Simulation summary

Calculations on rhombohedral WTiCSi (R3m, #160) ((0001)-plane biaxial strain: +2.4%) with MGGAC yield a density of states within about 0.2 eV of the Fermi energy of 0.549 states/eV per atom and an average Fermi velocity of 3.560 10⁵ m/s.
With PBEsol, we obtain for tetragonal Zn2PdY3 (P4/mmm, #123) (ε_[001] = -2.4%, uniaxial) a density of states within about 0.2 eV of the Fermi energy of 0.665 states/eV per atom, an E_strain of 2.984 meV per atom and an axial stress under uniaxial loading (tensile positive) of -1.674 GPa.
With r²SCAN, we obtain for Cd3SeTe2 (I4/mmm) a density of states within about 0.2 eV of the Fermi energy of 0.306 states/eV per atom.
Calculations on Y2Pt5P2 (P4/mmm) (on the lattice of Y2Rh5P2) with LDA yield a density of states within about 0.2 eV of the Fermi energy of 0.332 states/eV per atom.
With LDA, we obtain for Ge2SiC (R-3m) (at 1 GPa) a density of states within about 0.2 eV of the Fermi energy of 0.201 states/eV per atom.
With r2SCAN+D3(BJ), we obtain for monoclinic Zr3S3Se2Te (Cm, #8) ((001) biaxial strain, ε_∥ = -4.5%, ε_⊥ = 0) a density of states within about 0.2 eV of the Fermi energy of 0.163 states/eV per atom, an E_strain of 47.10 meV per atom and an average in-plane normal stress (+ tensile, − compressive) of -6.809 GPa.
Calculations on monoclinic TiHf2Te6 (C2/m, #12) with MS-PBEl yield a density of states within about 0.2 eV of the Fermi energy of 0.299 states/eV per atom.
With r²SCAN, we obtain for cubic SnPt7 (Fm-3m, #225) a density of states within about 0.2 eV of the Fermi energy of 1.075 states/eV per atom, a Voigt–Reuss–Hill shear modulus of 51.14 GPa, a polycrystalline Young's modulus (Hill) of 143.5 GPa, a single-crystal elastic constant C11 of 303.7 GPa, a single-crystal elastic constant C12 of 216.6 GPa and a single-crystal elastic constant C44 of 56.92 GPa.
Calculations on Sr2SnIrO6 (C2/m) with r²SCAN yield a density of states within about 0.2 eV of the Fermi energy of 0.277 states/eV per atom, a spin polarization near the Fermi level of -86.12 %, a Voigt–Reuss–Hill shear modulus of 51.64 GPa, a polycrystalline Young's modulus (Hill) of 140.8 GPa, a largest atomic spin magnetic moment of 0.528 μB and a Poisson's ratio (Hill) of 0.364.
Calculations on monoclinic NiCoIr2Cr2 (Pm, #6) with WC yield a density of states within about 0.2 eV of the Fermi energy of 0.982 states/eV per atom.
With PBEsol, we obtain for A15 Nb3Si (Pm-3n, #223) ((111) biaxial strain, ε_∥ = +2.4%, ε_⊥ = 0) a density of states within about 0.2 eV of the Fermi energy of 1.375 states/eV per atom, an E_strain of 23.13 meV per atom and an average in-plane normal stress (+ tensile, − compressive) of 9.224 GPa.
Calculations on monoclinic Pd2TiZrSi4 (Pm, #6) ((001) biaxial strain, ε_∥ = +1.5%, ε_⊥ = 0) with r2SCAN+rVV10 yield a density of states within about 0.2 eV of the Fermi energy of 0.388 states/eV per atom.
Calculations on tetragonal InHfMg2 (P4/mmm, #123) with LDA (VWN) yield a density of states within about 0.2 eV of the Fermi energy of 0.460 states/eV per atom and an average Fermi velocity of 4.955 10⁵ m/s.
Calculations on tetragonal PbO2 (I41/amd, #141) ((100)-plane biaxial strain: +2%) with optB88-vdW yield a density of states within about 0.2 eV of the Fermi energy of 0.598 states/eV per atom.
With MS-B86bl, we obtain for IrCo2CuAl4 (R-3m) a density of states within about 0.2 eV of the Fermi energy of 0.639 states/eV per atom.
Calculations on tetragonal FeRuNaP2 (I-4m2, #119) with r²SCAN yield a density of states within about 0.2 eV of the Fermi energy of 0.583 states/eV per atom.
As measured, unstrained Co2MnGe (Fm-3m) has an ordered moment of 3.25 μB (for Mn, XMCD). With LDA, we obtain for L21 Co2MnGe ((001)-plane biaxial strain: +1.6%) a density of states within about 0.2 eV of the Fermi energy of 0.369 states/eV per atom, an average Fermi velocity of 4.504 10⁵ m/s, a spin polarization near the Fermi level of 78.53 % and a largest atomic spin magnetic moment of 2.914 μB.
Calculations on cubic SnRh (P213, #198) with PBEsol yield a density of states within about 0.2 eV of the Fermi energy of 0.277 states/eV per atom.
Calculations on rhombohedral In5P4As (R-3m, #166) with TM (remark: doubtful) yield a density of states within about 0.2 eV of the Fermi energy of 0.460 states/eV per atom.
Calculations on orthorhombic Hg4Ca2Ba (Immm, #71) with MGGAC yield a density of states within about 0.2 eV of the Fermi energy of 0.729 states/eV per atom.
With SCAN+rVV10, we obtain for tetragonal PdSc2Sb3 (P-4m2, #115) ((001)-plane biaxial strain: +1.5%) a density of states within about 0.2 eV of the Fermi energy of 0.655 states/eV per atom and an average in-plane normal stress (+ tensile, − compressive) of 1.924 GPa.
With PBEsol, we obtain for cubic Ni7Rh (Fm-3m, #225) a density of states within about 0.2 eV of the Fermi energy of 1.686 states/eV per atom, a spin polarization near the Fermi level of -62.73 %, a Voigt–Reuss–Hill shear modulus of 108.8 GPa, a polycrystalline Young's modulus (Hill) of 282.0 GPa, a single-crystal elastic constant C11 of 321.3 GPa and a single-crystal elastic constant C12 of 184.4 GPa.
With WC, we obtain for orthorhombic PdZr2Si2 (Immm, #71) (at 6 GPa) a density of states within about 0.2 eV of the Fermi energy of 0.612 states/eV per atom.
Calculations on MnIr3Al2 (P-3m1) (at 20 GPa) with PBEsol yield a density of states within about 0.2 eV of the Fermi energy of 0.324 states/eV per atom, a spin polarization near the Fermi level of 97.58 %, a largest atomic spin magnetic moment of 3.276 μB, a MAE per atom (> 0 for easy axis) of 0.169 meV per atom, a magneto-crystalline anisotropy energy (MAE) per volume (positive values favour an easy axis) of 2.156 MJ/m³ and an orbital moment of the most magnetic element of 0.078 μB.